We ran r²SCAN+rVV10 on Tl3Ce3GeS8 (No. 166) and found that its volume per atom is 27.9 Å³/atom.
When C2H7CmO8S (No. 2) is calculated with r²SCAN+rVV10, the volume per atom is 9.3 Å³/atom.
When SrMgCr(PO4)2 (No. 2) is calculated with r²SCAN+U, the volume per atom is 11.9 Å³/atom.
When CaSc4Ni5 (No. 123) is calculated with r2SCAN, the volume per atom is 16.3 Å³/atom.
We ran r²SCAN+rVV10 on ScPuCl6 (No. 12) and found that its volume per atom is 27.2 Å³/atom.
We ran r2SCAN on HfTiC2 (R-3m) and found that its volume per atom is 11.3 Å³/atom.
When KEuBr3 (R-3) is calculated with r²SCAN+rVV10, the volume per atom is 37.5 Å³/atom.
When Ti6TaPt5 (No. 10) is calculated with r2SCAN, the volume per atom is 15.8 Å³/atom.
We ran r2SCAN on Pd4Cu3In (No. 139) and found that its volume per atom is 14.2 Å³/atom.
We ran r2SCAN on SrCa2S3 (Immm) and found that its volume per atom is 24.6 Å³/atom.
When Ti2VPt (No. 123) is calculated with r2SCAN, the volume per atom is 15.4 Å³/atom.
When Sr2MgAu4Si3 (No. 115) is calculated with r2SCAN, the volume per atom is 20.6 Å³/atom.
When YMg14Zr (No. 187) is calculated with r2SCAN, the volume per atom is 23.4 Å³/atom.
When MgGaSn2 (No. 65) is calculated with r2SCAN, the volume per atom is 23.1 Å³/atom.
When BaI4 (P-1) is calculated with r²SCAN+rVV10, the volume per atom is 42.6 Å³/atom.
When Hf3NiC (No. 63) is calculated with r2SCAN, the volume per atom is 16.0 Å³/atom.
We ran r2SCAN on Mg8Pd2In (No. 12) and found that its volume per atom is 19.8 Å³/atom.
When V3MoRh6 (No. 11) is calculated with r2SCAN, the volume per atom is 13.7 Å³/atom.
We ran r2SCAN on LiPuAsO (No. 129) and found that its volume per atom is 16.7 Å³/atom.
We ran r2SCAN on La2NiIr2 (No. 71) and found that its volume per atom is 21.0 Å³/atom.
When CeIrAl4Si2 (No. 123) is calculated with r2SCAN, the volume per atom is 18.0 Å³/atom.
When Ni5SiP (No. 123) is calculated with r2SCAN, the volume per atom is 10.9 Å³/atom.
We ran r²SCAN+U on Mg3V5O4(BO3)4 (P1) and found that its volume per atom is 9.7 Å³/atom.
We ran r2SCAN on V2RuN (No. 194) and found that its volume per atom is 11.1 Å³/atom.
When Mn2Au (No. 139) is calculated with r2SCAN, the volume per atom is 15.6 Å³/atom. Measurements on it find a volume of 15.76 Å³/atom (diffraction).
When Hf2Zr3Rh2 (No. 12) is calculated with r2SCAN, the volume per atom is 20.4 Å³/atom.
We ran r²SCAN+rVV10 on Cs3TiCl7 (No. 127) and found that its volume per atom is 31.7 Å³/atom.
We ran r²SCAN+U on Ra2ScWO6 (No. 166) and found that its volume per atom is 14.3 Å³/atom.
When Ba2ZrSe4 (P21/m) is calculated with r²SCAN+rVV10, the volume per atom is 33.2 Å³/atom.
We ran r²SCAN+U on Mn13Al4Sb2Si2O28 (No. 12) and found that its volume per atom is 11.7 Å³/atom. As measured, it has a volume of 11.74 Å³/atom (diffraction).
We ran r²SCAN+rVV10 on C11H12O3 (No. 5) and found that its volume per atom is 8.4 Å³/atom.
When Sr3Ti2VO8 (No. 164) is calculated with r²SCAN+U, the volume per atom is 14.2 Å³/atom.